- R-Nb2O5 (C2/m), (100)-oriented surface, thickness t = 19.5 Å: DFT-PBE mean distance to the nearest neighbour 1.865 Å, distance between the film's outermost nuclei 17.57 Å, shortest distance between two atoms 1.783 Å
- CoNi4Al5 (P4/m), (110)-oriented surface, thickness t = 13.7 Å: DFT-PBE density of states within about 0.2 eV of the Fermi level 0.552 states/eV per atom, spin polarisation near the Fermi level 3.04 %, largest spin moment on one atom 0.241 μB
- Sn2GeSe6 (C2/m), 2D slab, number of layers: 2: PBE+D3(BJ) cleavage energy 0.36 J/m2
- Sc2Al (P63/mmc), Si_Al defect, site fraction 1/12: MACE-MPA-0 (machine-learned potential) substitution energy -0.55 eV
- Hf2ZrTiN4 (Pmmm): MACE-MPA-0 (machine-learned potential) shear modulus (Hill average) 133.6 GPa, Young's modulus (Hill average) 344.1 GPa, Poisson's ratio (Hill average) 0.288
- MgCd2Zn3O6 (P31m): MACE-MPA-0 (machine-learned potential) shear modulus (Hill average) 29.68 GPa, Young's modulus (Hill average) 81.47 GPa, highest zone-centre vibration of the computed cell 531.8 cm⁻¹, energy of mixing from CdZnO2 and MgZnO2 in the P3m1 structure -5.048 meV/atom, Poisson's ratio (Hill average) 0.372, longitudinal speed of sound in a polycrystal 5.184 km/s
- Zn2SiGeP4 (I-4): DFT-PBE mean electronic relative permittivity 11.34, long-wavelength refractive index (mean over directions) 3.368
- MgCuO2 (P21/m), In substituting for Cu (site 2 of 2), 1 in 8: DFT (r2SCAN) (remark: doubtful) substitution energy -1.95 eV
- PtFeCo5Ni (Immm): revPBE (remark: doubtful: it includes the strain energy of another functional's geometry) energy of mixing from PtFeNi6 and PtFeCo6 in the Fm-3m structure -0.150 meV/atom
- W2Se3Te (P-3m1), Te_i^0 defect, 36-atom supercell, referenced to the pure elements: r2SCAN+rVV10 (remark: doubtful: it includes the strain energy of another functional's geometry) formation energy 1.93 eV
- sinoite (Si2N2O), (110)-oriented surface, thickness t = 18.8 Å: PBE+D4 ionization potential 6.70 eV
- WSSe (R3m), 2D slab, 1L nanosheet: HSE06@PBE calculated band gap 2.28 eV [measured: WSSe (R3m): optical gap 1.84 eV (film, 1 layer, photoluminescence band centre)]
- InGaSe2 (P63mc): PET-OMAD-S+D3(BJ) (machine-learned potential) elastic constant C44 8.68 GPa, Poisson's ratio (Hill average) 0.297
- KLaIrO4 (I4mm), N_O defect (next to 1 Ir), dopant: N, 5%: DFT-PBEsol (remark: doubtful) density of states within about 0.4 eV of the Fermi level 0.515 states/eV per atom
- NiZnAl2 (P21/m), (100)-oriented surface, thickness t = 6.2 Å: DFT-PBE surface energy 1.06 J/m2
- ReFeAs (P-62m), Ni_Fe defect, dopant: Ni, 16.7%: DFT (LDA) density of states within about 0.4 eV of the Fermi level 0.816 states/eV per atom, spin polarisation near the Fermi level 1.00 %, net spin moment of the cell 1.376 μB, largest spin moment on one atom 0.661 μB